Computed values

With HSE06, we obtain for tetragonal Al3 P2 Sb1 (P-4m2) a frequency of the lowest Γ-point optical mode (negative values denote imaginary frequencies) of 55.94 cm^-1.
Calculations on rhombohedral hafnium zirconium vanadium nitride (HfZrVN2) (R3m) (at the lattice parameters of HfZrNbN2) with r²SCAN yield an intrinsic resistivity at 300 K of 60.4 μΩ·cm.
Calculations on cubic Al1 As1 O4 (F-43m) with GW (G0W0@HSE06) yield a calculated minimum vertical band gap of 8.578 eV.
With PBEsol, we obtain for beta-Si3N4 (P63/m) (-2.25% uniaxial strain along [11-20], other dimensions held) a frequency of the lowest Γ-point optical mode (negative values denote imaginary frequencies) of 162.4 cm^-1, an ε∞ (isotropic average) of 4.293 and a long-wavelength index of refraction (isotropic average) of 2.072. Measurements on unstrained Si3N4 (P63/m) find an electronic permittivity of 4. Measurements on unstrained Si3N4 (β, P63/m) find a refractive index of 2.05 (at 589 nm, in the basal plane).
With PBEsol, we obtain for BeSiSb2 (I-42d) a hole conductivity effective mass (directional harmonic mean) of 0.166 mₑ, a Hill shear modulus of 41.51 GPa, an isotropic Young's modulus in the Voigt–Reuss–Hill (VRH) scheme of 101.9 GPa, an elastic constant C11 of 102.8 GPa, an elastic constant C12 of 42.74 GPa and an elastic constant C13 of 41.20 GPa.
With HSE06+BSE, we obtain for tetragonal Ag1 B1 S2 (I-42d) a BSE refractive index at 589 nm of 2.819.
With r2SCAN+D3(BJ)-ATM, we obtain for tetragonal As3 Be4 Na4 P1 (I4mm) a cell volume per atom of 16.5 Å^3/atom.
With HSE06, we obtain for GeSi5C5Sn (P3m1) a calculated band-gap energy of 0.00 eV.
Calculations on InGa4P3As2 (Imm2) with r2SCAN+D4 yield a calculated minimum vertical band gap of 1.472 eV.
With PET-OMat-S (machine-learned potential), we obtain for MgFeF6 (R-3) (+1.6% biaxial strain in the (0001) plane) a cell volume per atom of 13.3 Å^3/atom.
With BEEF-vdW, we obtain for trigonal titanium tin tantalum selenide (TiSnTaSe6) (P3m1) a density of states within about 0.2 eV of the Fermi energy of 0.382 states/eV per atom.
Calculations on orthorhombic Ag1 As1 Ba1 O4 (Cmcm) with LDA yield a hole conductivity effective mass (directional harmonic mean) of 1.581 mₑ.
Calculations on In5Sn (Cmmm) with PBEsol yield a cell volume per atom of 25.7 Å^3/atom.
Calculations on tetragonal magnesium zinc selenide (MgZn4Se5) (I-4m2) (under biaxial strain of -4.5% in the (001) plane) with r²SCAN yield a lattice constant a of 3.859 Å, a lattice parameter c of 30.15 Å, a crystal density of 5.035 g/cm^3, an average distance from each atom to its closest neighbor of 2.439 Å, a shortest Mg–neighbor distance in the first coordination shell of 2.529 Å and a maximum first-shell Mg–neighbour separation r_max of 2.529 Å.
With HSE06, we obtain for monoclinic cesium gold copper arsenide (Cs4AuCuAs2) (C2/m) (under an applied pressure of 2 GPa) a calculated minimum vertical band gap of 1.610 eV.
Calculations on trigonal bismuth gallium aluminum arsenide (BiGa2Al3As6) (P3m1) with HSE06 yield a conduction-band effective mass of 0.64 mₑ.
Calculations on Hg2Zn2Se3Te (R3m) with WC (remark: doubtful: it includes the strain energy of another functional's geometry) yield a formation enthalpy of -0.33 eV atom⁻¹.
Calculations on cubic intermetallic ScAu2Cd (Fm-3m) (at the lattice parameters of CeAu2Cd) with PBEsol yield a density of states within about 0.2 eV of the Fermi energy of 0.619 states/eV per atom and an average Fermi velocity of 6.243 10⁵ m/s.
Calculations on trigonal strontium magnesium gold silicide (SrMgAu2Si2) (P-3m1) (at the lattice parameters of SrMgCu2Si2) with r²SCAN yield a frequency of the lowest Γ-point optical mode (negative values denote imaginary frequencies) of 67.76 cm^-1.
Calculations on orthorhombic hafnium zirconium titanium oxide (Hf2ZrTiO8) (Cmmm) with MACE-MPA-0 (machine-learned potential) yield a formation enthalpy of -3.50 eV atom⁻¹.
Calculations on orthorhombic Al3 Bi2 Ga1 Sb2 (Fmm2) (-3% [010] uniaxial strain) with PBEsol yield a strain-induced change in total energy of 6.339 meV atom⁻¹ and a tension-positive uniaxial stress of -2.234 GPa.
With PET-OMAD-S (machine-learned potential), we obtain for rhombohedral intermetallic Ag2Zn3Al3 (R32) a formation enthalpy of -0.04 eV atom⁻¹.
Calculations on rhombohedral vanadium niobium molybdenum phosphide (VNbMoP3) (R3) (under biaxial strain of -1.6% in the (0001) plane) with HSE06 yield a cell volume per atom of 14.0 Å^3/atom.
Calculations on cubic Ba2 O6 Se1 Zn1 (Fm-3m) with HSE06 (remark: without LO-TO splitting) yield an ω_max(Γ) of 691 cm^-1.
Calculations on rhombohedral gallium aluminum nitride (GaAlN2) (R-3m) with TPSSh yield a calculated minimum vertical band gap of 3.899 eV.
With GAM, we obtain for orthorhombic cesium oxide (CsO) (Cmce) an ε∞ (isotropic average) of 3.247 and a long-wavelength index of refraction (isotropic average) of 1.802.
Calculations on stannite Cu2ZnSnSe4 (under biaxial strain of -1% in the (110) plane) with r²SCAN (remark: without LO-TO splitting) yield an ω_max(Γ) of 231 cm^-1. In the lab, unstrained Cu2ZnSnSe4 (I-4) shows a highest zone-centre phonon of 236 cm⁻¹ (powder, Raman).
With HSE06, we obtain for trigonal intermetallic BaCaZn2Cd2 (P-3m1) (remark: without LO-TO splitting) an ω_max(Γ) of 171 cm^-1.
Calculations on orthorhombic strontium magnesium palladium silicide (SrMgPdSi2) (F222) with HSE06 yield a calculated band-gap energy of 0.00 eV.
With PET-OMAD-S (machine-learned potential), we obtain for Cu3Ag3Al2 (P-62m) a frequency of the lowest Γ-point optical mode (negative values denote imaginary frequencies) of 49.00 cm^-1.
Calculations on cubic intermetallic AuSnBi (F-43m) with r²SCAN (remark: without LO-TO splitting) yield an ω_max(Γ) of 88 cm^-1.
With PBEsol, we obtain for rhombohedral intermetallic BaIrNiAg (R3m) a direction-averaged ρλ of 27.46 10⁻¹⁶ Ω m², a resistivity–mean free path product in the basal plane of 20.79 10⁻¹⁶ Ω m², a ρ × λ parallel to the c axis of 76.87 10⁻¹⁶ Ω m², a Poisson's ratio (Hill) of 0.335, a longitudinal sound velocity vl (polycrystalline) of 3.354 km s⁻¹ and an aggregate shear-wave velocity VS of 1.670 km s⁻¹.